First-principles data

## PdO2F (C2221)
HSE06 results
remark: without LO-TO splitting
maximum zone-center phonon frequency (no LO-TO splitting): 1159 cm⁻¹

## CoCuAl (I4mm), uniaxial strain ∥ [110]: -1.2%
r²SCAN results
a-axis lattice constant: 2.817 Å
lattice parameter c: 8.703 Å
mass density: 7.186 g/cm³
average nearest-neighbor distance ⟨dNN⟩: 2.420 Å
shortest Cu–X distance (X in the first shell): 2.473 Å
distance from Cu to its farthest first-shell neighbor: 2.873 Å

## Ca2NiPtN (P4/mmm)
r²SCAN results
ρ0λ within the basal plane: 161.7 10⁻¹⁶ Ω m²
ρ0λ along c: 7.591 10⁻¹⁶ Ω m²
ν_VRH: 0.273
aggregate compressional wave velocity VP: 4.924 km s⁻¹
aggregate shear-wave velocity VS: 2.751 km s⁻¹
Debye temperature ΘD from the average sound velocity: 352.6 K

## WPd2Ag (P4/mmm), biaxial ε∥ = -0.75%, (001) plane
LDA+SOC results
D(E) averaged from about 0.2 eV below to about 0.2 eV above EF: 0.513 states/eV per atom
average electron speed at the Fermi level: 5.121 10⁵ m/s

## Si3C2Sn (Cm)
PBEsol results
cell volume per atom: 15.5 A^3/atom

## Ti2Ru4NiAl3 (P4mm)
r²SCAN results
mass density: 7.854 g/cm³
average nearest-neighbor distance ⟨dNN⟩: 2.580 Å
a-axis lattice constant: 3.028 Å
lattice parameter c: 14.75 Å
avg. NN distance at the Ni site (14 neighbors): 2.754 Å

## Mo2STe3 (P-3m1), -1% biaxial strain in the (0001) plane
r²SCAN+rVV10 results
E_strain: 2.690 meV/atom
direction-averaged in-plane stress σip (positive for tension): -1.857 GPa

## TaVB4 (Immm)
PBEsol results
compression modulus: 306 GPa

## Cd2HfO4 (C2/m)
r²SCAN results
calculated Eg^dir: 2.336 eV

## W2ReS5Te (Cm)
rev-vdW-DF2 results
D(E) averaged from about 0.4 eV below to about 0.4 eV above EF: 0.336 states/eV per atom

## Zr3SiSe (Cmcm), biaxial ε∥ = +0.8%, (001) plane
MACE-MPA-0 (machine-learned potential) results
remark: without LO-TO splitting
maximum zone-center phonon frequency (no LO-TO splitting): 323 cm⁻¹

## YScSn2 (Pm)
vdW-DF-cx results
cell volume per atom: 25.1 A^3/atom

## ordered AlSb0.4As0.6 (Cm)
PBEsol results
remark: doubtful
εs: 12.5

## Li4TiSnO6 (C2/m)
PBEsol results
remark: doubtful: the cell and its end members may not have kept one structure
E_mix (ref. Li2SnO3 and Li2TiO3, both Cmmm): 25.40 meV/atom

## Bi2Se2Te (Immm)
HSE12 results
calculated Eg^dir: 1.053 eV
measured: Bi2Se2Te (alloy, R-3m): band gap = 0.25 eV (ARPES at 10-80 K)

## Li2MgZnAs2 (P-4m2)
SCAN results
cell volume per atom: 18.2 A^3/atom

## CuCdGaS3 (Cm)
SevenNet-l3i5 (machine-learned potential) results
lowest q = 0 optical phonon frequency ν_opt (minus sign if imaginary): 58.18 cm⁻¹

## SrMgCu2Si2 (P-3m1)
PBEsol results
compression modulus: 77 GPa

## Zn6TiO8 (Fm-3m)
r²SCAN+D3(BJ) results
εs: 24.0

## rock salt AlN, at p = 15 GPa
MEAM (force field) results
cell volume per atom: 8.2 A^3/atom
measured: AlN (P63mc) at ambient pressure: volume = 10.43 Å³/atom (diffraction)

## A15 V3Sb (Pm-3n)
PBEsol results
enthalpy of formation: -0.27 eV per atom

## Sc2GaP (Cmcm)
r²SCAN results
mass density: 4.065 g/cm³
average nearest-neighbor distance ⟨dNN⟩: 2.552 Å
a-axis lattice constant: 3.854 Å
length of lattice vector b: 21.04 Å
lattice parameter c: 3.840 Å
mean first-shell distance at the Sc site: 2.787 Å

## SrLaYAg (P4mm)
PBEsol results
enthalpy of formation: -0.09 eV per atom

## SiC (P42/mnm), -1.6% biaxial strain in the (001) plane
PBEsol results
cell volume per atom: 10.5 A^3/atom
measured: unstrained SiC (27-layer polytype, R3m): volume = 10.34 Å³/atom (diffraction)

## Ti2PtPdCu2Al2 (P-4m2)
r²SCAN results
enthalpy of formation: -0.67 eV per atom

## SrB2C2 (I4/mcm)
PBEsol results
enthalpy of formation: -0.31 eV per atom

## PtCu3 (P63/mmc)
r²SCAN results
D(E) averaged from about 0.2 eV below to about 0.2 eV above EF: 0.344 states/eV per atom
G_VRH: 52.12 GPa
Hill-averaged Young's modulus: 143.1 GPa
structural energy difference relative to the Pm-3m form: 21.91 meV/atom
ν_VRH: 0.373
aggregate compressional wave velocity VP: 4.484 km s⁻¹

## Mn3Pt (Pm-3m), biaxial ε∥ = +1%, (110) plane
PBEsol results
remark: doubtful
net magnetic moment μ: 0.28 μ_B/atom

## BaSbAs (P3m1)
r²SCAN results
cell volume per atom: 32.8 A^3/atom

## HfAuNiZn (F-43m)
r²SCAN results
enthalpy of formation: -0.36 eV per atom

## ordered Ba0.5Sr0.5In0.25Ga0.75Al (I4mm)
PBEsol+D3 results
D(E) averaged from about 0.4 eV below to about 0.4 eV above EF: 0.376 states/eV per atom

## VTe2 (P-3m1), on the lattice of SnTe2
r²SCAN+SOC results
net magnetic moment μ: 0.62 μ_B/atom